Calculated properties

[r2SCAN+rVV10] zinc blende lithium iodide: atomic volume = 32 Å^3/atom [measured: LiI (Fm-3m): volume = 27.00 Å³/atom (diffraction)]
[r2SCAN] thortveitite-type ytterbium disilicate: density = 6.14 g cm⁻³, energy above the convex hull of competing phases = -31 meV/atom, crystal binding energy relative to isolated atoms = 6.32 eV per atom [measured: density = 6010 kg/m³ (293 K)]
[r2SCAN+rVV10] CoGaSe3 in P3m1: atomic volume = 20 Å^3/atom
[r2SCAN] Mn3Sc2In6Al13O36 in Cm: stabilisation energy of non-collinear magnetic order with respect to the lowest-energy collinear order = 14.1 meV per magnetic atom, non-collinear energy gain ΔE at fixed cell and atomic positions = 11.2 meV per magnetic atom, noncoplanar stabilization energy relative to the most stable coplanar or collinear spin configuration = 0.0 meV per magnetic atom, energy gain of the lowest magnetic state found (collinear or noncollinear) over the trial's own order = 14.1 meV per magnetic atom, angle between the closest noncollinear magnetic moments = 126 degrees, m_net per magnetic atom (spins free to rotate) = 0.24 μ_B